Nb3Te4 in P63/m was studied in PET-MAD-S 1.6 (machine-learned potential) (remark: without LO-TO splitting), where its ω_max(Γ) equals 243 cm⁻¹. LaYCo2Ge2Si4 in Amm2 was studied in HSE06 (remark: without LO-TO splitting), where its ω_max(Γ) equals 409 cm⁻¹. Cs3K2AgSb2 in R-3m (-4.5% biaxial strain in the (0001) plane, other dimensions held) was studied in PBEsol (remark: without LO-TO splitting), where its ω_max(Γ) equals 185 cm⁻¹. Within r2SCAN, AlIn3As2Sb2 in Cmm2 (uniaxially strained by +1% along [010], zero transverse strain) (remark: without LO-TO splitting) is found to have an ω_max(Γ) of 305 cm⁻¹. In2AlBaGe in Imm2 was studied in PBEsol (remark: without LO-TO splitting), where its ω_max(Γ) equals 211 cm⁻¹. Within LDA, InAuSc2 in P4/mmm (P = 1 GPa) (remark: doubtful: differences from other cells or methods may come from unequal k-meshes, smearings or other settings; without LO-TO splitting) is found to have an ω_max(Γ) of 238 cm⁻¹. Within HSE06+D3(BJ), 1T-NbTe2 in P-3m1 (remark: without LO-TO splitting) is found to have an ω_max(Γ) of 283 cm⁻¹. Measurements on NbTe2 (monoclinic distorted 1T, C2/m) find a highest zone-centre phonon of 254.1 cm⁻¹ (Raman spectroscopy). BeSr3N2O in P4/mmm was studied in r2SCAN (remark: without LO-TO splitting), where its ω_max(Γ) equals 1224 cm⁻¹. AcCsTeSe in R3m was studied in PBEsol (remark: without LO-TO splitting), where its ω_max(Γ) equals 130 cm⁻¹. Within PBEsol, In2CuAsSe2 in I-4m2 (-1.5% biaxial strain parallel to (001)) (remark: without LO-TO splitting) is found to have an ω_max(Γ) of 225 cm⁻¹. Within SevenNet-0 (machine-learned potential), In3LiSb2Te2 in P-4m2 (remark: without LO-TO splitting) is found to have an ω_max(Γ) of 264 cm⁻¹. Within PBEsol, MgCdO2 in R-3m (+1.6% biaxial strain in the (0001) plane) (remark: without LO-TO splitting) is found to have an ω_max(Γ) of 479 cm⁻¹.